crystal & symmetry & case & functional & remark & result & observed \\
\hline
disilicon dinitride oxide (Si$_2$N$_2$O) & No. 36 & -1.6% (001) biaxial strain & r²SCAN & - & mean electron effective mass 0.46 m_e & - \\
Pb3Hg3Sb2WO14 & P321 & - & GGA-PBE & - & density 7.243 g/cm³; mean distance to the nearest neighbour 2.012 Å; lattice constant a 9.288 Å; lattice constant c 5.753 Å; mean distance from the Hg site to its 4 nearest neighbours 2.263 Å & - \\
3C-silicon carbide & No. 216 & - & PET-OMat-S (machine-learned potential) & - & energy relative to the P3m1 structure -4.09 meV/atom & - \\
CoPd$_3$ & No. 221 & - & BLYP & - & bulk modulus 140 GPa & - \\
GeSi$_3$ & No. 26 & - & Tersoff (force field) & without LO-TO splitting & highest zone-center phonon frequency 523 cm-1 & Si0.75Ge0.25 (diamond-type random alloy, Fd-3m): highest zone-centre phonon 502 cm⁻¹ (film, 300 K, Raman scattering) \\
Cr$_2$OSe & No. 166 & cell parameters taken from Mn$_2$OSe & GGA-PBEsol & - & mean distance to the nearest neighbour 2.304 Å; mean distance from the Cr site to its 3 nearest neighbours 2.235 Å & - \\
MnCo2Ni & P4mm & - & PET-OMat-S (machine-learned potential) & - & elastic constant C44 131.9 GPa; Poisson's ratio (Hill average) 0.175; longitudinal speed of sound in a polycrystal 5.093 km/s; transverse speed of sound in a polycrystal 3.197 km/s; elastic Debye temperature 471.5 K & - \\
FeRhPtAl & No. 47 & [010] axis strained by +3%, remaining dimensions unchanged & GGA-PBEsol & doubtful & energy relative to the unstrained cell 10.64 meV/atom & - \\
ZnPtF$_6$ & No. 166 & - & GGA-PBEsol & - & formation energy -1.6 eV/atom & - \\
TiO2(B) & C2/m & - & GGA-PBE & - & density 3.634 g/cm³; mean distance to the nearest neighbour 1.861 Å; lattice constant a 12.27 Å; lattice constant b 3.756 Å; lattice constant c 6.625 Å; β of the conventional cell 107.0 ° & density 3.73 g/cm³ (TiO2(B), monoclinic), a = 12.179, b = 3.741, c = 6.525 Å (powder, diffraction, on the paper's own axes) \\
TiNb$_2$N$_3$ & No. 123 & - & GGA-PBE & - & computed band gap 0.0 eV & - \\
Zn$_6$WTeN$_8$ & No. 6 & +1.2% uniaxial strain parallel to [001] & GGA-PBE & - & volume 13 Å³/atom & - \\
BaCd2P2 & P-3m1 & - & PET-MAD-S 1.6 (machine-learned potential) & - & volume 26 Å³/atom & - \\
FeCoP & No. 38 & - & GGA-PBE & - & lattice constant a 3.449 Å; lattice constant b 9.891 Å; lattice constant c 5.754 Å; density 7.397 g/cm³; mean distance to the nearest neighbour 2.211 Å & - \\
C$_2$Si$_3$ & No. 12 & - & MACE-MPA-0 (machine-learned potential) & - & volume 12 Å³/atom & - \\
TaPO5 & C2/c & -3.6% biaxial strain in the (100) plane & r²SCAN & - & energy relative to the unstrained cell 25.46 meV/atom; mean in-plane stress, positive in tension -8.967 GPa & - \\
Zn$_2$PCl & No. 156 & - & PET-OMAD-S+D3(BJ) (machine-learned potential) & - & formation energy -0.4 eV/atom & - \\
FeNiO$_3$ & No. 148 & - & r²SCAN & doubtful: it includes the strain energy of another functional's geometry & formation energy -1.3 eV/atom & - \\
InGaAlN$_3$ & No. 4 & - & GW (G0W0 from PBE) & - & computed band gap 2.6 eV & - \\
BaNi$_2$PAs & No. 99 & ferromagnetic & GGA-PBE & - & formation energy -0.6 eV/atom & - \\
Pd7Se2 & P21/c & -3.6% biaxial strain in the (010) plane, other dimensions held & PET-OMat-S (machine-learned potential) & - & energy relative to the unstrained cell 40.68 meV/atom; mean in-plane stress, positive in tension -12.57 GPa & - \\
Li$_6$CuZn & No. 187 & - & LDA & - & volume 14 Å³/atom & - \\
In5Cl9 & R-3c & - & LAK & - & mean electron effective mass 0.59 m_e & - \\
BiPd & No. 14 & - & MACE-MPA-0 (machine-learned potential) & - & volume 22 Å³/atom & BiPd (P63/mmc): volume 22.04 Å³/atom (diffraction) \\